| formula | space group | system | measured | method | remark | theoretical energy gap [eV] |
|---|---|---|---|---|---|---|
| WTiTe2Se2 | - | sheet | - | DFT (PBE) | - | 0.00 |
| ZrSi2-type HfSi₂ | - | (001) face, 3.7 Å film | bulk HfSi2 (Cmcm): band gap = 0 eV (metallic, no gap) | DFT (PBE) | - | 0.00 |
| V₂O₅ | - | film, in (010) orientation,, about 12 Å thick, with Se for the outermost O | - | r2SCAN+rVV10 | - | 0.94 |
| zircon-type ZrSiO₄ | - | (110) face, 4.7 Å film | bulk ZrSiO4 (body-centred tetragonal, I41/amd): band gap = 6.5 eV (approximate experimental value) | PBE0@PBE | - | 6.67 |
| Ge2SSe | P21/m | - | Ge2SSe (alloy, Pnma): band gap = 1.38 eV (polarised absorption and photoreflectance) | HSE06@PBE | - | 1.45 |
| scheelite-type NaO₄I | - | (001) face, 8.8 Å film | - | DFT (r2SCAN) | doubtful | 2.94 |
| GeCSi₆ | Pm | - | - | DFT (r2SCAN) | - | 0.00 |
| Al4PAs2Sb | - | (11-20) film, about 8 Å thick (on the ordered crystal's own axes), with N for the outermost Sb | - | PBE0@PBE | - | 2.57 |
| Hg₈SeS₃Te₄ | P3m1 | - | - | DFT (PBE) | - | 0.00 |
| ordered Zr₀.₅Ti₀.₅Si₂ | Pm | - | - | DFT (PBE) | - | 0.00 |
| ZrTi3 | P63/mmc | (0001) surface, 7.0 Å film | bulk Ti0.75Zr0.25 (alloy, α (hcp), P63/mmc): band gap = 0 eV (a metal, no gap) | rev-vdW-DF2 | - | 0.00 |
| rock-salt RbBr | Fm-3m | (001) surface, 6.8 Å film | bulk RbBr (NaCl structure, Fm-3m): band gap = 7.2 eV | DFT (PBE) | - | 4.23 |
| Pd | Fm-3m | (311) face, 10.5 Å film | bulk Pd (Fm-3m): band gap = 0 eV (a metal, no gap) | optB88-vdW | - | 0.00 |
| SnSiO4 | Pmn21 | (100) surface, 5.9 Å film | - | HSE06@PBE | - | 3.11 |
| ordered Si₀.₃₇₅Ge₀.₆₂₅ | P-43m | - | - | hybrid DFT (HSE06) | - | 1.03 |
| ThSb₂ | P4/nmm | (100) face, 6.5 Å film | - | r2SCAN+rVV10 | - | 0.00 |